{"formula": "Y2ScInAs4", "sg": "I-4m2", "xc": "r²SCAN", "volume [Å³ per atom]": 23.6}
{"formula": "ScIrFeB₂", "sg": "I4̄m2", "xc": "DFT-LDA", "remark": "doubtful", "volume [Å³ per atom]": 10.8}
{"formula": "Zn₄Hg₃Se₃Te₄", "sg": "R3m", "case": "+1% isotropic strain within the (0001) plane", "xc": "GGA-PBEsol", "volume [Å³ per atom]": 28.6}
{"formula": "Pt₂Ni₃In₄", "sg": "P3m1", "xc": "GGA-PBEsol", "volume [Å³ per atom]": 17.2}
{"formula": "Ga₅AlSb₃As₃", "sg": "P3m1", "xc": "r²SCAN", "volume [Å³ per atom]": 26.0}
{"formula": "TiTaRe₂Mo₂", "sg": "Imm2", "case": "P = 20 GPa", "xc": "PET-OMAD-S (machine-learned potential)", "volume [Å³ per atom]": 15.1}
{"formula": "NiAuSn6", "sg": "R-3", "xc": "SevenNet-0 (machine-learned potential)", "volume [Å³ per atom]": 24.8}
{"formula": "ZnInAsTe", "sg": "R3m", "xc": "PET-OMAD-S (machine-learned potential)", "volume [Å³ per atom]": 28.2}
{"formula": "W₄Mo₃", "sg": "I4/mmm", "case": "under uniaxial strain of +2% in the [110] direction", "xc": "r²SCAN", "volume [Å³ per atom]": 16.0}
{"formula": "FeNiAg₂", "sg": "P4mm", "xc": "PET-OMat-S (machine-learned potential)", "volume [Å³ per atom]": 14.6}
{"formula": "CuIn₆Sb₂", "sg": "P6̄2c", "xc": "GGA-PBEsol", "volume [Å³ per atom]": 24.9}
{"formula": "GaAl₄PAs₄", "sg": "R3m", "xc": "GGA-PBEsol", "volume [Å³ per atom]": 22.4}
{"formula": "Ba₃V₂O₇", "sg": "I4/mmm", "xc": "PET-OMat-S (machine-learned potential)", "volume [Å³ per atom]": 14.6}
{"formula": "Pt₄AuNi₅", "sg": "P4/mmm", "case": "FM state", "xc": "GGA-PBEsol", "volume [Å³ per atom]": 13.0}
{"formula": "Al₃NAs₂", "sg": "P3m1", "xc": "PET-OMat-S (machine-learned potential)", "volume [Å³ per atom]": 18.8}
{"formula": "ZnAlNSe", "sg": "R3m", "xc": "r²SCAN", "volume [Å³ per atom]": 15.6}
{"formula": "Ag₇Cu", "sg": "Fm3̄m", "xc": "GGA-PBEsol", "volume [Å³ per atom]": 16.0}
{"formula": "anti-CdCl2-type Cs₂O", "case": "-1.5% isotropic strain within the (0001) plane", "xc": "DFT-LDA", "volume [Å³ per atom]": 30.1, "experiment": "unstrained Cs2O (R-3m): volume 33.10 Å³/atom (diffraction)"}
{"formula": "HgSiSe", "sg": "P3m1", "xc": "DFT-LDA", "volume [Å³ per atom]": 20.5}
{"formula": "B₃AlNAs₃", "sg": "P3m1", "xc": "DFT-LDA", "volume [Å³ per atom]": 13.2}
{"formula": "ZrIr₇", "sg": "Fm3̄m", "case": "under uniaxial strain of -1% in the [110] direction", "xc": "GGA-PBEsol", "volume [Å³ per atom]": 14.5}
{"formula": "ScSbSe₃", "sg": "P2₁/m", "case": "+1.6% isotropic strain within the (001) plane", "xc": "r2SCAN+D3(BJ)", "volume [Å³ per atom]": 26.6}
{"formula": "Ta₅VAu₂", "sg": "P4̄m2", "xc": "r²SCAN", "volume [Å³ per atom]": 17.3}
{"formula": "CdLi4As2", "sg": "R-3m", "xc": "DFT-LDA", "volume [Å³ per atom]": 16.1}